{"compound": "Cd3In2GaAs3S3", "space_group": "Cm", "method": "HSE06", "calculated minimum direct band gap [eV]": 1.035, "hole effective mass (harmonic mean over directions) [mₑ]": 0.153}
{"compound": "CuWTi", "space_group": "I4mm", "method": "MS0", "N(E) within ~0.2 eV of EF [states/eV per atom]": 0.819, "average vF [10⁵ m/s]": 3.344}
{"compound": "AlGa₃PN₃", "space_group": "Pm", "method": "HSE06", "calculated bandgap [eV]": 0.50}
{"compound": "TlCdCsCl₆", "space_group": "P312", "method": "PBEsol", "static εr": 7.3}
{"compound": "In₄NP₃", "space_group": "Amm2", "method": "GFN1-xTB (tight binding)", "frequency of the lowest Γ-point optical mode (negative values denote imaginary frequencies) [cm⁻¹]": 39.87}
{"compound": "ordered GaP₀.₅As₀.₅", "space_group": "P3m1", "system": "(0001) biaxial strain, ε∥ = +1%, ε⊥ = 0", "method": "r2SCAN", "nearest-neighbor distance averaged over all atoms [Å]": 2.401, "shortest P–X distance (X in the first shell) [Å]": 2.378, "longest P–X distance (X = first-shell neighbor) [Å]": 2.407}
{"compound": "CrGe", "space_group": "P2₁3", "system": "biaxial ε∥ = +1%, (001) plane", "method": "r2SCAN", "density [g/cm³]": 7.332, "nearest-neighbor distance averaged over all atoms [Å]": 2.479, "shortest Ge–X distance (X in the first shell) [Å]": 2.479, "longest Ge–X distance (X = first-shell neighbor) [Å]": 3.002, "lattice strain perpendicular to the (001) planes [%]": -0.480}
{"compound": "Nb₃SeS₈", "space_group": "C2/m", "method": "LDA", "remark": "doubtful: it includes the strain energy of another functional's geometry", "heat of formation [eV per atom]": -0.82}
{"compound": "Hg₂SrGe₂", "space_group": "I4/mmm", "method": "rev-vdW-DF2", "mean atomic volume [Å³ per atom]": 25.9}
{"compound": "V₂BaO₆", "space_group": "C2/m", "method": "AM05", "remark": "doubtful: it relaxed to a cell whose proportions differ from the given one's by over 8%", "heat of formation [eV per atom]": -2.71, "experiment": "V2BaO6 (C222): formation enthalpy = -2282 kJ/mol (298 K)"}
{"compound": "zircon-type HfSiO₄", "method": "r2SCAN+D3(BJ)", "heat of formation [eV per atom]": -3.49, "experiment": "formation enthalpy = -2050.6 kJ/mol (hafnon (zircon structure), 298 K, drop solution calorimetry)"}
{"compound": "Cu₂PtHf₃", "space_group": "P4/mmm", "method": "HSE06", "heat of formation [eV per atom]": -0.40}
{"compound": "ordered Hf₀.₂₅Zr₀.₇₅N", "space_group": "Pmmm", "method": "PBEsol", "remark": "without LO-TO splitting", "top zone-centre optical mode [cm⁻¹]": 529}
{"compound": "ZnCu₂GeS₂Se₂", "space_group": "Fmm2", "method": "HSE06", "calculated bandgap [eV]": 1.20, "experiment": "ZnCu2GeS2Se2 (alloy, I-4): band gap = 1.69 eV (film, external quantum efficiency edge)"}
{"compound": "AlGa₄As₂N₃", "space_group": "P1", "method": "r2SCAN", "highest phonon frequency at q = 0 for the cell used in the calculation [cm⁻¹]": 610.9, "mixing energy relative to Ga₄AlN₅ and Ga₄AlAs₅ in the I-4 structure [meV atom⁻¹]": 216.8}
{"compound": "PdMoTi₂", "space_group": "P4/mmm", "method": "r2SCAN", "mean atomic volume [Å³ per atom]": 15.6}
{"compound": "AgInSe2", "space_group": "P3m1", "method": "r2SCAN", "remark": "without LO-TO splitting", "top zone-centre optical mode [cm⁻¹]": 223, "experiment": "AgInSe2 (I-42d): highest zone-centre phonon = 219 cm⁻¹ (single crystal, polarised far-infrared reflectivity at room temperature)"}
{"compound": "α-VSr₂O₄", "space_group": "I4/mmm", "system": "biaxial ε∥ = +3%, (001) plane", "method": "r2SCAN", "remark": "doubtful", "lattice constant c [Å]": 12.37, "shortest Sr–X distance (X in the first shell) [Å]": 2.476, "lattice strain perpendicular to the (001) planes [%]": -2.626, "experiment": "unstrained VSr2O4 (I4/mmm): a = 3.827, c = 12.548 Å (powder, 20 K, high-resolution synchrotron XRD)"}
{"compound": "LiCs₂SbBr₆", "space_group": "Fm-3m", "method": "PET-MAD-S 1.6+D3(BJ) (machine-learned potential)", "mean atomic volume [Å³ per atom]": 33.2}
{"compound": "Zn₂MgS₃", "space_group": "I-4m2", "system": "pressure: 2 GPa", "method": "r2SCAN", "average lattice thermal conductivity at 300 K [W/m-K]": 17.09, "basal-plane (⊥ c) lattice thermal conductivity at T = 300 K [W/m-K]": 18.57, "directionally averaged lattice thermal conductivity at 300 K without isotope scattering [W/m-K]": 17.83}
{"compound": "GaInFeMn", "space_group": "Pmmm", "system": "(010) biaxial strain, ε∥ = -3%, ε⊥ = 0", "method": "r2SCAN", "remark": "without LO-TO splitting", "top zone-centre optical mode [cm⁻¹]": 253}
{"compound": "YNa₂SbTe₄", "space_group": "P2/m", "method": "r2SCAN", "heat of formation [eV per atom]": -1.06}
{"compound": "IrCdRbBr₄Cl₂", "space_group": "C2", "method": "optB88-vdW", "mean atomic volume [Å³ per atom]": 32.7}
{"compound": "TaNbCo2Si2", "space_group": "P-4m2", "method": "MACE-MPA-0 (machine-learned potential)", "heat of formation [eV per atom]": -0.46}